Calculated properties

Calculations on tetragonal CuPbSeF (P4/nmm) with DFT (PBEsol) yield a volume of 17.8 A^3/atom.
With DFT (PBEsol), we obtain for monoclinic Pb9Sb8S21 (C2/c) a volume of 24.9 A^3/atom. In the lab, it shows a volume of 25.10 Å³/atom (diffraction).
With DFT (r2SCAN), we obtain for YGaSnSi (P4/mmm) (+1% biaxial strain in the (110) plane) a volume of 21.4 A^3/atom.
Calculations on triclinic C6H12AgN2O8 (P-1) with r²SCAN+D3(BJ) yield a volume of 9.1 A^3/atom.
Calculations on Heusler TiFe2Ga (-1.5% equibiaxial strain in (001)) with DFT (PBEsol) yield a volume of 11.7 A^3/atom. Experimentally, unstrained TiFe2Ga (Fm-3m) has a volume of 12.54 Å³/atom (diffraction).
With DFT (r2SCAN), we obtain for monoclinic cobalt platinum silicide (CoPtSi2) (P2_1) a volume of 12.5 A^3/atom.
With DFT (PBEsol), we obtain for Y4GeBiSe2 (Imma) a volume of 25.4 A^3/atom.
With DFT (PBEsol), we obtain for Pb2Zn2STe3 (C2/m) a volume of 29.0 A^3/atom.
Calculations on monoclinic cobalt platinum palladium silicide (CoPt2PdSi4) (Pm) with DFT (PBEsol) yield a volume of 13.9 A^3/atom.
Calculations on tetragonal Ta-Li-Zn compound TaLi5Zn4 (P4/mmm) with r²SCAN+rVV10 yield a volume of 15.0 A^3/atom.
Calculations on cubic Co-Ni-Al compound Co2NiAl (Fm-3m) (-0.8% strain applied along the [111] axis) with BEEF-vdW yield a volume of 11.4 A^3/atom.
Calculations on orthorhombic SnAsSe (Pnna) with r²SCAN+rVV10 yield a volume of 29.2 A^3/atom.
With PET-OMat-S (machine-learned potential), we obtain for tetragonal Ti-Ta-Fe compound TiTa4Fe5 (P4/mmm) (+2.4% equibiaxial strain in (001)) a volume of 14.4 A^3/atom.
With PET-MAD-S 1.6 (machine-learned potential), we obtain for tetragonal Hg3SeTe2 (I-4m2) a volume of 33.6 A^3/atom.
Calculations on rhombohedral molybdenum tin selenide (Mo15Sn2Se19) (R-3c) with CAM-B3LYP yield a volume of 23.2 A^3/atom.
With PET-OMat-S (machine-learned potential), we obtain for L12 PtNi3 a volume of 12.1 A^3/atom.
Calculations on tetragonal chromium molybdenum oxide (CrMoO6) (P4/mmm) (at 2.5 GPa) with DFT (r2SCAN) yield a volume of 12.6 A^3/atom.
Calculations on La2Zn5Al3 (P-4m2) (at 3 GPa) with r²SCAN+SOC yield a volume of 19.2 A^3/atom.
Calculations on monoclinic indium gallium aluminum arsenide (In4Ga2AlAs7) (C2) (+1.6% equibiaxial strain in (001)) with DFT (PBEsol) yield a volume of 26.2 A^3/atom.
With DFT (PBEsol), we obtain for rhombohedral ordered Ga0.75Al0.25P0.625Sb0.375 (R3m) (+0.8% equibiaxial strain in (11-20)) a volume of 23.5 A^3/atom.
Calculations on orthorhombic Fe-Ag compound FeAg2 (Pnma) with MACE-MPA-0 (machine-learned potential) yield a volume of 16.3 A^3/atom.
Calculations on CrIBr2 (C2) (no spin) with r²SCAN+rVV10 yield a volume of 26.5 A^3/atom.
Calculations on tetragonal scandium zirconium titanium silicide (ScZr4TiSi4) (P4/m) with HISS+SOC yield a volume of 18.0 A^3/atom.
With DFT (PBEsol), we obtain for Zr4Pt4SnGeSi2 (Pm) (+2.4% uniaxial strain along [001]) a volume of 19.6 A^3/atom.